Q: What does PBE0@PBE give for BaGeO3 [P212121] (remark: doubtful: the k-mesh, or the interpolation on it, may be too coarse)?
A: The calculated band gap E_g is 6.2 eV.

Task: estimate the PBE result for a neutral Nb-on-vanadium antisite in NbVO5 [#8] (pure-element reservoirs, 28-atom supercell) (remark: doubtful: it includes the strain energy of another functional's geometry).
Answer: E_form -1.0 eV

Task: estimate the PBE result for TaNbCN [#160].
Answer: electronic DOS in a window of about ±0.2 eV centered on the Fermi energy 0.293 states/eV per atom and Fermi-surface average of v_F 7.966 10⁵ m/s

Task: estimate the PBEsol result for a TlSbPBr(11-20) slab [#160] (film 4.0 angstroms in thickness).
Answer: mean nearest-neighbour distance 2.692 Å, film thickness (nucleus to nucleus) 2.373 Å and closest atom–atom distance 2.441 Å

Task: estimate the HSE06 result for a two-dimensional crystal of BiSbSe3 [#160] (1L) (remark: doubtful).
Answer: ionisation energy 6.1 eV

Q: What does PBEsol give for PbCaTi2O6 [#25]?
A: The a-axis lattice constant is 3.758 Å and the b-axis lattice constant is 7.596 Å.

Task: estimate the PBEsol result for neutral interstitial O in AuCu3-type ScIn3 [#221] (calculated in a cell of 32 atoms).
Answer: maximum host-atom displacement Δr_max 0.206 Å

Q: What does r²SCAN give for the (100) surface of InAl2Sb3 [Imm2] (6.7 Å film)?
A: The E_surf is 0.6 J m⁻².

Q: What does PBE+D3(BJ) give for a two-dimensional crystal of antimony phosphide [#39] (4 ML)?
A: The mean nearest-neighbour distance is 2.463 Å, the thickness excluding van der Waals radii is 18.34 Å and the mean interlayer spacing ⟨d⟩ is 5.284 Å.

Q: What does PBE give for a wurtzite Si0.5Ge0.5(11-20) slab [#186] (H-terminated 9.9 Å slab)?
A: The calculated minimum direct energy gap is 1.680 eV.

Task: estimate the PBEsol result for a neutral native N interstitial in HfZr2N3 [#164] (calculated in a cell of 24 atoms).
Answer: electronic DOS in a window of about ±0.4 eV centered on the Fermi energy 0.252 states/eV per atom

Task: estimate the PBE result for a rocksalt hafnium nitride(001) slab [#225] (film 15.9 angstroms in thickness).
Answer: electronic DOS in a window of about ±0.2 eV centered on the Fermi energy 0.328 states/eV per atom

Task: estimate the PBE result for InS [Pnnm].
Answer: enthalpy of formation -0.5 eV atom⁻¹
In experiments on it, the formation enthalpy is -133.9 kJ/mol, or -0.6939 eV/atom (298 K).

Q: What does r2SCAN+rVV10 give for a Hf2TiN3(010) slab [#71] (film 6.7 angstroms in thickness) (remark: doubtful: it includes the strain energy of another functional's geometry)?
A: The E_surf is 1.9 J m⁻².

Task: estimate the PET-MAD-S 1.6+D3(BJ) (machine-learned potential) result for a two-dimensional crystal of TiPt2S2Se4 [#8] (1L).
Answer: cleavage energy 0.4 J m⁻²

Task: estimate the HSE06@PBE result for an ilmenite-type magnesium metastannate(11-20) slab (film 10.5 angstroms in thickness).
Answer: ionisation energy 8.1 eV

Task: estimate the PBE result for a neutral Mo-on-W antisite (site 1 of 2) in ordered W0.5Mo0.5N [#156] (-2% biaxial (0001) strain, 32-atom supercell, elemental reference states).
Answer: E_form -0.4 eV

Task: estimate the LDA result for a hafnium oxide(100) slab [#29] (film 10.4 angstroms in thickness).
Answer: ionisation energy 7.4 eV

Task: estimate the SevenNet-0+D3(BJ) (machine-learned potential) result for As on the Se site in MoSeTe [#187] (1 out of 8).
Answer: substitution energy E_sub 0.8 eV

Q: What does LDA give for Rb2TeCl6 [Fm-3m]?
A: The ε(0) is 9.

Task: estimate the PBE result for Co3Ag [I4/mmm].
Answer: electronic DOS in a window of about ±0.2 eV centered on the Fermi energy 1.336 states/eV per atom, Fermi-surface average of v_F 2.535 10⁵ m/s, spin polarization ratio near the Fermi energy -77.52 % and largest local magnetic moment (spin contribution) 1.785 μB

Task: estimate the PET-MAD-S 1.6+D3(BJ) (machine-learned potential) result for ScBi2SbTe6 [Cm].
Answer: enthalpy of formation -0.5 eV atom⁻¹

Q: What does PBEsol give for a zincblende gallium phosphide(110) slab (film 7.7 angstroms in thickness)?
A: The ionisation energy is 5.4 eV.
Experiment gives it an ionisation energy of 6.01 eV ((110) face).

Q: What does HSE06@PBE give for the (110) surface of RhTaO4 [I41md] (9.5 Å film)?
A: The calculated band gap E_g is 2.2 eV.

Task: estimate the LDA result for a rutile-type iridium oxide(001) slab (film 8.0 angstroms in thickness).
Answer: electronic DOS in a window of about ±0.2 eV centered on the Fermi energy 0.837 states/eV per atom

Task: estimate the r2SCAN+D3(BJ) result for a neutral vacancy on the Sb sublattice (site 3 of 3) in Bi3Sb3Se4S2 [#156] (calculated in a cell of 36 atoms).
Answer: electronic DOS in a window of about ±0.4 eV centered on the Fermi energy 0.256 states/eV per atom

Q: What does LDA give for Sb substituting for Zr in HfTiZr2O8 [C222] (1 in 6)?
A: The calculated widest gap in the density of states around E_F is 2.616 eV and the calculated occupied-unoccupied gap is 0.000 eV.

Q: What does r²SCAN give for In6PAs3Sb2 [#156]?
A: The electronic DOS in a window of about ±0.4 eV centered on the Fermi energy is 0.430 states/eV per atom.

Task: estimate the SevenNet-l3i5 (machine-learned potential) result for a NbW2Mo2(010) slab [#8] (film 9.0 angstroms in thickness).
Answer: E_surf 2.8 J m⁻²

Task: estimate the GLLB-SC result for Ga6P5As [#5] (remark: doubtful).
Answer: CBM effective mass 0.12 m0

Q: What does r²SCAN give for HfTa2Si6 [#21]?
A: The a-axis lattice constant is 4.845 Å, the b-axis lattice constant is 8.337 Å, the lattice parameter c is 6.637 Å, the density is 8.783 g/cm³, the mean nearest-neighbour distance is 2.585 Å and the mean Hf–neighbor distance (10 nearest neighbors) is 2.736 Å.

Q: What does PBEsol give for a Sb4AsPS4(010) slab [#8] (film 5.9 angstroms in thickness)?
A: The calculated band gap E_g is 0.5 eV.